Computed values

MoGa2B2 [Imm2] | DFT (LDA) (remark: doubtful: it includes the strain energy of another functional's geometry) | energy of formation: 0.11 eV/atom
monoclinic AlGa6P2As5 [Cm], -0.5% uniaxial deformation along [100] | GFN1-xTB (tight binding) | energy relative to the unstrained cell: 0.109 meV/atom | uniaxial stress, positive in tension: -0.300 GPa
trigonal ordered PbGe0.5Sn0.5 [P3m1], at 2 GPa | DFT-PBE | density of states within about 0.2 eV of the Fermi level: 0.389 states/eV per atom
monoclinic ordered Zr0.5Hf0.5O2 [P2_1] | DFT (LDA) | volume: 11.2 Å³/atom
HfZr3Se8 [P-4m2] | DFT-PBEsol | density: 6.470 g/cm³ | mean distance to the nearest neighbour: 2.668 Å | lattice constant a: 4.583 Å | lattice constant c: 13.24 Å | mean distance from the Se site to its 2 nearest neighbours: 2.668 Å
CaO | DFT-PBEsol (remark: without LO-TO splitting) | top optical phonon: 274 cm-1; vs experiment: highest zone-centre phonon 311 cm⁻¹
orthorhombic AlCuNb2 [Pmmm] | DFT-r2SCAN | volume: 15.7 Å³/atom
hexagonal GaIn2As3 [P6_3mc], +1% isotropic strain within the (0001) plane | DFT-PBE | strain normal to the (0001) plane: -0.438 %
rhombohedral ordered AgTa0.5Nb0.5O3 [R-3] | SevenNet-l3i5 (machine-learned potential) | bulk modulus: 167 GPa
monoclinic ordered Hg2Sn0.5Ge0.5Se4 [C2] | DFT-r2SCAN | volume: 28.1 Å³/atom
cubic HfO2 [Fm-3m] | DFT-PBE | density: 10.57 g/cm³ | mean distance to the nearest neighbour: 2.206 Å | lattice constant a: 5.096 Å | shortest distance from Hf to another atom: 2.206 Å; vs experiment: density 10.43 g/cm³ (cubic), a = 5.11 Å (cubic)
monoclinic ordered Sc0.75In0.25N [C2/m], -3% isotropic strain within the (001) plane | DFT (LDA) | mean electron mass: 0.40 m_e